DFT results

crystal	symmetry	system	method	remark	highest Γ-point phonon frequency [cm^-1]	observed
LaAgCdSb2	P3m1, no. 156	strained +3% in shear between [11-20] and [1-100]	SevenNet-0 (machine-learned potential)	without LO-TO splitting	135	-
CdI2-type HfS2	-	+1.5% (0001) biaxial strain, out-of-plane dimension fixed	DFT-LDA	without LO-TO splitting	335	unstrained HfS2 (P-3m1): highest zone-centre phonon = 338 cm⁻¹ (Raman at room temperature)
In3GaB2As6	P3m1, no. 156	-	PET-OMat-S+D3(BJ) (machine-learned potential)	without LO-TO splitting	645	-
Mo4Si2CN	P-3m1	-	hybrid DFT (HSE06)	without LO-TO splitting	611	-
CaS3	Aea2, no. 41	-0.75% (001) biaxial strain	r²SCAN+D3(BJ)-ATM	without LO-TO splitting	497	-
ZnIn2Se4	P-42m, no. 111	-1% (001) biaxial strain	DFT (r2SCAN)	without LO-TO splitting	217	-
Zr3Co4Ge4	Immm	-2.4% biaxial strain in the (001) plane	DFT (PBEsol)	without LO-TO splitting	332	-
L12 Ni3Fe	Pm-3m	-	DFT-LDA	without LO-TO splitting	294	-